trigonal Ti₃V₂S₂Se₈ in P3m1
functional: DFT (LDA)
magnetic moment: 0.08 μB/atom

MnFe2 in C2/m, +2.4% uniaxial strain along [001]
functional: DFT (LDA)
magnetic moment: 0.00 μB/atom

orthorhombic NaLuVO₄ in Pbcm
functional: PBE+U
magnetic moment: 0.00 μB/atom

Fe2RhCo in Cmmm
functional: DFT-PBE
magnetic moment: 2.14 μB/atom

A-site-ordered perovskite CaCu₃Ti₄O₁₂
functional: WC
magnetic moment: 0.00 μB/atom

cubic Ag₂NiSn in Fm3̄m, on the lattice of Cu2NiSn
functional: DFT-PBE
magnetic moment: 0.00 μB/atom

tetragonal LiVF₄ in I4₁md, +2.4% biaxial strain in the (100) plane
functional: DFT-PBE
magnetic moment: 0.33 μB/atom

Tl6MnGe2F18 in P-3m1
functional: PBE+U
magnetic moment: 0.11 μB/atom

tetragonal HfVN₂ in P4/mmm, spins ferromagnetic
functional: r²SCAN+rVV10
remark: doubtful
magnetic moment: 0.51 μB/atom

rhombohedral Pb₃V₄O₁₃ in R3m
functional: DFT (r2SCAN)
magnetic moment: 0.00 μB/atom

tetragonal LuTiAl₂O₆ in P4/mmm, at 6 GPa
functional: DFT (LDA)
magnetic moment: 0.10 μB/atom

tetragonal Mn₆AuGaC₂ in P4/mmm
functional: DFT-PBE
magnetic moment: 1.44 μB/atom

monoclinic TiVO₄ in P2₁/c
functional: vdW-DF-C09
magnetic moment: 0.16 μB/atom

CaNiSi2O6 in C2/c, +2% uniaxial strain along [001]
functional: hybrid DFT (HSE06)
magnetic moment: 0.20 μB/atom

orthorhombic CaIrO₃ in Cmcm, at 8 GPa
functional: DFT (r2SCAN)
remark: doubtful
magnetic moment: 0.20 μB/atom
expt.: CaIrO3 (Cmcm) at ambient pressure: saturation moment per atom = 0.008 μB (polycrystal, 5 K, SQUID magnetometry)

tetragonal TaCrN₂ in P4/mmm, +4.5% biaxial strain in the (001) plane
functional: DFT (LDA)
magnetic moment: 0.62 μB/atom

tetragonal CeCo₂GeSi in I4mm
functional: DFT-PBE
magnetic moment: 0.07 μB/atom

orthorhombic Sb₂Ni₂Al₂O₉ in Pbam
functional: PBE+U
magnetic moment: 0.22 μB/atom

trigonal ReSSe in P3m1, on the lattice of WSSe
functional: PBE+D3(BJ)
magnetic moment: 0.03 μB/atom

calcite-type TiBO₃ in R3̄c
functional: RPBE+U
magnetic moment: 0.20 μB/atom

VCrCl₆, two-dimensional (2D) nanosheet, -0.5% uniaxial strain in its plane, at right angles to a shortest lattice vector
functional: DFT (r2SCAN)
magnetic moment: 0.62 μB/atom

cubic Pb₂FeTeO₆ in Fm3̄m
functional: r²SCAN+rVV10
magnetic moment: 0.41 μB/atom

cubic KLaNbRuO₆ in F4̄3m, +3% uniaxial strain along [111]
functional: DFT (r2SCAN)
magnetic moment: 0.10 μB/atom

rhombohedral CuZnSn₂O₆ in R3, at 16 GPa
functional: PBE+D3
magnetic moment: 0.10 μB/atom

orthorhombic Gd₄Ni₁₃C₄ in Cmmm
functional: PBE+U
magnetic moment: 1.33 μB/atom

cubic FePd in Pm3̄m, at 3 GPa
functional: DFT (LDA)
remark: not the ground state
magnetic moment: 1.65 μB/atom
expt.: Fe0.5Pd0.5 (alloy, Fm-3m) at ambient pressure: saturation moment per atom = 1.586 μB

orthorhombic RbNiF₄ in Pmmn
functional: DFT (r2SCAN)
magnetic moment: 0.00 μB/atom

hexagonal FeSe in P6₃/mmc
functional: DFT-PBEsol
magnetic moment: 0.90 μB/atom

orthorhombic CrNbO₄ in Cmmm
functional: revPBE
magnetic moment: 0.50 μB/atom

Mn2BiCl in P3m1, at 6 GPa
functional: r²SCANh
magnetic moment: 0.03 μB/atom

MnTi2HfO6 in R3
functional: DFT-PBEsol
remark: doubtful
magnetic moment: 0.30 μB/atom

orthorhombic BaFeBO₄ in Cccm
functional: DFT (r2SCAN)
magnetic moment: 0.00 μB/atom